hybrid DFT (HSE06) run on Al4CO4 [Cmc2_1, orthorhombic] (remark: doubtful) finished: hole mass (harmonic mean over directions) = 5.338 m_e
DFT (r2SCAN) run on Cs2N3Cl [P4/mbm, tetragonal] finished: formation energy = -0.90 eV/atom
PET-OMat-S (machine-learned potential) run on Ru3Nb2Ta3 [Cmmm, orthorhombic] finished: lowest optical phonon at the zone centre (negative if imaginary) = 98.82 cm⁻¹
DFT-PBEsol run on AlBi2MnO6 [R3, rhombohedral] (remark: without LO-TO splitting) finished: highest zone-center phonon frequency = 662 cm-1
DFT (r2SCAN) run on VTiZrN3 [P3m1, trigonal], (0001) biaxial strain, ε = +0.8% finished: density of states within about 0.2 eV of the Fermi level = 0.520 states/eV per atom, energy relative to the unstrained cell = 1.795 meV/atom, mean in-plane stress, positive in tension = 3.599 GPa
DFT-PBEsol run on FeHfBC [P4/nmm, tetragonal] (remark: not the ground state) finished: calculated band gap = 0.00 eV
hybrid DFT (HSE06) run on In8CuPdNi2 [P422, tetragonal] finished: calculated band gap = 0.00 eV
DFT-PBEsol run on FeMn3 [P6_3/mmc, hexagonal] finished: lattice constant a = 4.900 Å, lattice constant c = 3.914 Å, density = 9.004 g/cm³, mean distance to the nearest neighbour = 2.413 Å
DFT (r2SCAN) run on Al2NiRu [P4/mmm, tetragonal] finished: density = 7.049 g/cm³, mean distance to the nearest neighbour = 2.539 Å, lattice constant a = 2.977 Å, lattice constant c = 5.679 Å, mean distance from the Ru site to its 8 nearest neighbours = 2.538 Å
EAM (force field) run on Cu2Ni7 [C2/m, monoclinic] finished: shear modulus (Hill average) = 82.32 GPa, Young's modulus (Hill average) = 212.5 GPa, Poisson's ratio (Hill average) = 0.291, longitudinal speed of sound in a polycrystal = 5.585 km/s, transverse speed of sound in a polycrystal = 3.034 km/s, elastic Debye temperature = 451.8 K
optB88-vdW run on VMoB2 [Amm2] finished: density of states within about 0.2 eV of the Fermi level = 0.464 states/eV per atom, mean Fermi velocity = 4.448 10⁵ m/s
PBEsol+DMFT run on Ti2CaO4 [Cmcm, orthorhombic] finished: largest lasting moment of a d shell in the paramagnet = 0.227 μB, largest instantaneous moment of a d shell = 1.334 μB, mass enhancement of the quasiparticles = 1.447
DFT (r2SCAN) run on LaCdPS [R-3m] finished: lattice constant a = 4.515 Å, lattice constant c = 34.03 Å, density = 5.213 g/cm³, mean distance to the nearest neighbour = 2.741 Å, shortest distance from P to its first shell of neighbours = 2.715 Å, longest distance from P to its first shell of neighbours = 2.745 Å
DFT (LDA) run on β-ZrSi, -1% [001] uniaxial strain finished: density of states within about 0.2 eV of the Fermi level = 0.275 states/eV per atom, mean Fermi velocity = 4.876 10⁵ m/s
DFT (LDA) run on FeSc2BaO6 [R-3, rhombohedral] finished: density of states within about 0.2 eV of the Fermi level = 0.568 states/eV per atom, spin polarisation near the Fermi level = -100 %, largest spin moment on one atom = 1.718 μB
PET-OMat-S (machine-learned potential) run on GaInIr2Fe2Hf2 [P-4m2, tetragonal] (remark: without LO-TO splitting) finished: highest zone-center phonon frequency = 229 cm-1
GAM run on La5PSb4 [I4/mmm], +1.2% biaxial strain in the (001) plane finished: volume = 35.8 Å³/atom
mBJ run on Al8P7As [Fmm2, orthorhombic], in the unit cell of Ga8P7As (remark: doubtful) finished: hole mass (harmonic mean over directions) = 0.411 m_e
DFT (r2SCAN) run on MoLiPO [Pmma, orthorhombic], (100) biaxial strain, ε = -2.4% finished: volume = 13.8 Å³/atom
DFT (r2SCAN) run on NiCoSi4 [Pmmn, orthorhombic], (100) biaxial strain, ε = -1.5% finished: density of states within about 0.4 eV of the Fermi level = 0.175 states/eV per atom, energy relative to the unstrained cell = 6.415 meV/atom, mean in-plane stress, positive in tension = -5.620 GPa
DFT-PBEsol run on wolframite TaInO4 [P2/c, monoclinic], uniaxial [100] strain of -3%, laterally clamped finished: mean distance to the nearest neighbour = 1.955 Å, shortest distance from In to its first shell of neighbours = 2.105 Å, longest distance from In to its first shell of neighbours = 2.195 Å
PBEsol+SOC run on PdPtCoCu [Pmmm, orthorhombic] finished: density of states within about 0.2 eV of the Fermi level = 1.336 states/eV per atom, largest spin moment on one atom = 1.934 μB, largest orbital moment on one atom, in size = 0.168 μB
MS2 run on SrCuSF [P4/nmm] finished: volume = 16.6 Å³/atom; vs experiment: volume = 16.94 Å³/atom (diffraction)
DFT (r2SCAN) run on Fe4TiHf2Ge4 [Immm, orthorhombic] finished: calculated band gap = 0.00 eV